Simulation summary

ThRhAs (thorium rhodium arsenide) (P-43m) by TM → heat of formation -0.4 eV/atom
LiHg₂TlSe₄ (lithium mercury thallium selenide) (I-42m) by LDA → heat of formation -0.4 eV/atom
TiVO4 (I41md), +1% uniaxial strain along [100] by AM05 → total magnetic moment per atom 0.2 μ_B/atom
FeCoPd4 (P21/m) by PET-OMat-S (machine-learned potential) → lowest zone-center optical phonon frequency (negative if imaginary) 50.59 cm^-1
CaPb₂Te₃ (calcium lead telluride) (C2/c) by PBEsol (remark: doubtful) → m_h* (harmonic average over directions) 0.196 m₀
α-quartz germanium(IV) oxide, +0.75% strain applied along the [1-100] axis by HSE06 → computed VBM–CBM gap 5.5 eV [measured: unstrained GeO2 (hexagonal, quartz type, P3121): band gap = 6.6 eV]
RbCrVCl6 (P-31c), +1.5% biaxial strain in the (0001) plane by HSE06 → strain perpendicular to the (0001) plane -1.617 %
MgMoN₂ (magnesium molybdenum nitride) (P6₃/mmc), +1% strain applied along the [11-20] axis by CHGNet 0.3.0+D3(BJ) (machine-learned potential) → atomic volume 10 Å3/atom [measured: unstrained MgMoN2 (P63/mmc): volume = 9.68 Å³/atom (298 K, diffraction)]